DFT results

[MACE-MPA-0 (machine-learned potential)] ordered BiGa0.5In0.5Se3 (space group P-6m2, no. 187): volume = 29.3 Å³/atom
[rigid-ion Morse (force field)] ordered CaTi0.5Zr0.5O3 (space group P4/mcc, no. 124): volume = 12.3 Å³/atom
[PET-OMAD-S (machine-learned potential)] GaIn2P3 (space group I-4m2): volume = 23.6 Å³/atom
[PBE] La5YO9 (space group R3, no. 146): volume = 16.1 Å³/atom
[PET-OMat-S (machine-learned potential)] YLuO3 (space group R-3, no. 148), at 4.5 GPa: volume = 13.7 Å³/atom
[rVV10] AgInPCl (space group P-6m2, no. 187), at 2 GPa: volume = 25.6 Å³/atom
[PBEsol+D3(BJ)] RbCaInP2 (space group P-4m2, no. 115), -1.2% biaxial strain in the (001) plane: volume = 31.1 Å³/atom
[PBEsol] Co2NiCu (space group Pmm2, no. 25), -2.4% biaxial strain in the (001) plane: volume = 10.3 Å³/atom
[PBE] ordered Hf0.5Zr0.5Si (space group Pmc21, no. 26): volume = 17.4 Å³/atom
[PBE+U] KBaTiBiO6 (space group F-43m, no. 216), at 12 GPa: volume = 13.0 Å³/atom
[PBE] Na3TaNb2O9 (space group P-3m1): volume = 12.5 Å³/atom
[LDA] EuGe2-type CaSi2 (space group P-3m1), -1.5% biaxial strain in the (11-20) plane: volume = 19.9 Å³/atom; vs experimental value: unstrained CaSi2 (P-3m1): volume 22.25 Å³/atom (diffraction)
[PBEsol] AlN (space group P63/mmc, no. 194), +1.5% uniaxial strain along [11-20]: volume = 8.6 Å³/atom; vs experimental value: unstrained AlN (P63mc): volume 10.43 Å³/atom (diffraction)
[PET-OMAD-S (machine-learned potential)] ZnSnO3 (space group R3c, no. 161), +3% biaxial strain in the (0001) plane: volume = 11.6 Å³/atom
[PBE] Cd6S5Se (space group P3m1, no. 156): volume = 26.5 Å³/atom
[PBE+D3(BJ)] ordered ZrS0.5Se1.5 (space group P-3m1, no. 164): volume = 23.6 Å³/atom
[Stillinger-Weber (force field)] Cd6Se5Te (space group Cm, no. 8): volume = 28.7 Å³/atom
[PET-OMAD-S (machine-learned potential)] Pt3Zn3Sn2 (space group Pmm2, no. 25): volume = 16.7 Å³/atom
[PET-MAD-S 1.6 (machine-learned potential)] Cu3TaAs2I2 (space group Cmm2), at 6 GPa: volume = 21.8 Å³/atom
[PBEsol] ordered Hf0.5Zr0.5 (space group P-6m2, no. 187), at 1.5 GPa: volume = 21.8 Å³/atom
[r2SCAN+rVV10] Pd (space group Fm-3m): volume = 14.7 Å³/atom; vs experimental value: volume 14.71 Å³/atom (diffraction)
[LDA] Zr5SiN8 (space group F-43m): volume = 12.3 Å³/atom
[PET-OMAD-S (machine-learned potential)] SiC (space group C2/c, no. 15): volume = 10.2 Å³/atom; vs experimental value: SiC (R3m): volume 10.36 Å³/atom (diffraction)
[PET-OMAD-S (machine-learned potential)] GaAl3N4 (space group P-43m), -1% biaxial strain in the (001) plane: volume = 10.6 Å³/atom
[SevenNet-l3i5 (machine-learned potential)] TiSiO4 (space group P2, no. 3): volume = 17.0 Å³/atom
[PBE] Tm3FeP3 (space group C2/m, no. 12): volume = 18.3 Å³/atom
[PET-MAD-S 1.6 (machine-learned potential)] ordered Mg0.5Cd0.5Te (space group P3m1, no. 156), +0.75% biaxial strain in the (0001) plane: volume = 34.8 Å³/atom
[MACE-MPA-0 (machine-learned potential)] AgPt2AsO4 (space group Immm) (remark: doubtful: it relaxed to a cell whose proportions differ from the given one's by over 8%): volume = 12.6 Å³/atom
[optB88-vdW] trigonal Se, -1% uniaxial strain along [0001]: volume = 26.3 Å³/atom; vs experimental value: unstrained Se (P3121): volume 27.26 Å³/atom (diffraction)
[PBEsol] BaPbSn2O6 (space group Amm2), -1.5% biaxial strain in the (100) plane: volume = 13.7 Å³/atom
[PBE] NbTaN2 (space group P-6m2): volume = 10.7 Å³/atom
[PBE+D3(BJ)] SbTaBr8 (space group P2/m, no. 10): volume = 31.4 Å³/atom